Calculated properties

According to DFT-r2SCAN, Fe2Zn3 (space group P-3m1) has a lowest Γ-point phonon frequency excluding acoustic modes (imaginary reported as negative) of 45.90 cm⁻¹.
When NO2 (Im-3) at ambient pressure is measured, the highest zone-centre phonon is 1724 cm⁻¹ (Raman). According to PBEsol+D3, monoclinic NO2 (space group P21/c) (at 6 GPa) (remark: without LO-TO splitting) has a highest-frequency Γ mode without LO–TO splitting of 1792 cm⁻¹.
According to DFT-HSE06, TiGeSi (space group C2/m) (remark: doubtful: it includes the strain energy of another functional's geometry) has a formation enthalpy of -0.30 eV per atom.
At the B1WC level, Ba4BiTe2Br (space group I4/mmm) shows a calculated electronic band gap of 1.14 eV.